Simulation summary

- lithium aluminate (LiAlO2) [I-42d]: vdW-DF computed lowest direct bandgap 5.278 eV
- pyrite-type GeN2 [Pa-3]: DFT-HSE06 computed lowest direct bandgap 4.506 eV
- HgZn2SSe2 [Cm]: DFT-HSE06 computed lowest direct bandgap 1.438 eV
- CdI2-type silicon disulfide, +2.25% uniaxial strain along [11-20]: rev-vdW-DF2 computed lowest direct bandgap 1.859 eV
- rubidium calcium thorium sulfide Rb2CaThS4 [P2/m]: DD-r2SCANH+SOC computed lowest direct bandgap 4.196 eV
- HfZr2SiO8 [I-42m], at 20 GPa: CAM-B3LYP computed lowest direct bandgap 9.700 eV
- HfZrS3Te [Cm], +0.75% biaxial strain in the (100) plane: HSE06+D3(BJ) computed lowest direct bandgap 0.560 eV, total energy per atom referenced to zero strain 1.212 meV per atom, avg. in-plane stress (+ = tension) 1.097 GPa
- CsNO3 [Pmmn], +1% biaxial strain in the (100) plane: SOGGA computed lowest direct bandgap 3.093 eV
- Ca6S5Se [C2/m], -1% uniaxial strain along [100]: GW (G0W0 from PBEsol) computed lowest direct bandgap 4.528 eV
- Al3GaC2O2 [Fmm2], +1.6% uniaxial strain along [010]: SCAN+rVV10 computed lowest direct bandgap 1.660 eV
- Hg4Zn3Se2Te5 [R3m]: HISS+SOC (remark: doubtful: the gap is so narrow that the bands may be crossed or inverted) computed lowest direct bandgap 0.127 eV
- hexagonal diamond Si [P63/mmc], +1% uniaxial strain along [0001]: rSCAN computed lowest direct bandgap 1.302 eV; vs experimental value: unstrained Si (phase not stated): smallest direct gap 3.4 eV (4.2 K, at Γ point)
- ScGaCO [R-3m]: DFT-HSE06 computed lowest direct bandgap 2.269 eV
- Li-Ti-Ir-Sn compound LiTiIrSn [F-43m], on the lattice of LiHfIrSn: B3PW91 computed lowest direct bandgap 2.462 eV
- GaAl3P2Sb2 [P-4m2], +1% uniaxial strain along [001]: DSH computed lowest direct bandgap 1.587 eV
- rubidium magnesium bismuth bromide RbMgBiBr6 [P312]: DFT-r2SCAN computed lowest direct bandgap 3.947 eV
- rhombohedral LaAlO3 [R-3c], +2.4% biaxial strain in the (10-10) plane, other dimensions held: B3LYP computed lowest direct bandgap 5.817 eV; vs experimental value: unstrained LaAlO3 (perovskite, R-3c): band gap 5.6 eV
- orthorhombic lanthanum yttrium oxide [Pnma], at 9 GPa: DFT-HSE06 computed lowest direct bandgap 6.383 eV
- scandium aluminum nitride ScAlN2 [P3m1], -0.75% uniaxial strain along [11-20]: GW (G0W0 from r2SCAN) computed lowest direct bandgap 4.672 eV
- KBrF6 [R-3], on the lattice of KClF6: DFT-HSE06 computed lowest direct bandgap 5.149 eV
- lithium magnesium zinc hydride Li2MgZnH6 [R3]: GW (G0W0 from PBE) computed lowest direct bandgap 4.258 eV
- rubidium strontium tantalum oxide RbSr2TaO5 [Immm]: DFT-r2SCAN computed lowest direct bandgap 3.980 eV
- potassium thorium bromide K2ThBr6 [P-31m], +2% uniaxial strain along [11-20]: HSE06+D3(BJ) computed lowest direct bandgap 5.563 eV, total energy per atom referenced to zero strain 0.577 meV per atom, applied uniaxial stress (σ > 0 for tension) 0.253 GPa
- strontium scandium oxide Sr3Sc2O6 [I4/mmm]: DFT-HSE06 computed lowest direct bandgap 4.028 eV
- TiO2-II [Pbcn], -1.5% biaxial strain in the (001) plane: DD-r2SCANH computed lowest direct bandgap 4.322 eV; vs experimental value: unstrained TiO2 (anatase, I41/amd): smallest direct gap 3.5 eV
- strontium platinum selenide SrPtSe6 [P-1]: HSEsol computed lowest direct bandgap 1.383 eV
- monoclinic zirconia [P2_1/c]: DFT-HSE06 computed lowest direct bandgap 5.217 eV; vs experimental value: smallest direct gap 5.3 eV (monoclinic, electron energy loss spectroscopy)
- calcium cadmium oxide CaCdO2 [P3_121]: SCAN+rVV10 computed lowest direct bandgap 1.940 eV; vs experimental value: Cd0.5Ca0.5O (alloy, Fm-3m): optical gap 2.83 eV
- LiAgZnSiSe3Te [P1]: evGW0@PBEsol computed lowest direct bandgap 1.987 eV
- Be3MgS3Se [P3m1]: DFT-HSE06 computed lowest direct bandgap 4.474 eV
- Sc2SiGeSe6 [R3]: PBE0 computed lowest direct bandgap 2.770 eV
- strontium gold hydride SrAuH3 [R3m]: DFT-r2SCAN computed lowest direct bandgap 2.656 eV